DFT results

Task: estimate the PBEsol result for Cs3Au2Cl2Br3 (space group No. 139).
Answer: volume 35.3 Å³/atom

Q: What does HSE06 give for Ta8Al (space group No. 139) (+0.5% equibiaxial strain in (001))?
A: The density of states within about 0.2 eV of the Fermi level is 0.745 states/eV per atom, the energy relative to the unstrained cell is 0.705 meV/atom and the mean in-plane stress, positive in tension is 1.017 GPa.

Q: What does rev-vdW-DF2 give for PtPd2 (space group No. 63) (under uniaxial strain of -4.5% in the [001] direction)?
A: The volume is 15.1 Å³/atom.

Task: estimate the r2SCAN result for KZrO3 (space group No. 12).
Answer: volume 14.5 Å³/atom

Task: estimate the PBEsol result for ordered K0.5Na0.5Mg0.25Zn0.75P (space group No. 42) (under uniaxial strain of +3% in the [100] direction).
Answer: lowest optical phonon at the zone centre (negative if imaginary) 93.28 cm⁻¹

Task: estimate the r2SCAN+SOC result for Mo2Cu3Ag3 (space group Amm2).
Answer: formation energy 0.64 eV/atom

Task: estimate the PBE0+SOC result for SrZrP2O8 (space group No. 12) (using the SrZrAs2O8 cell parameters).
Answer: calculated band gap 6.44 eV

Task: estimate the HSE06+D3 result for 1T-platinum disulphide (space group No. 164) (applied [1-100]–[0001] shear of +2.25%) (remark: without LO-TO splitting).
Answer: highest zone-center phonon 353 cm-1
In experiments on PtS2 (P-3m1), the highest zone-centre phonon is 343 cm⁻¹ (film, Raman).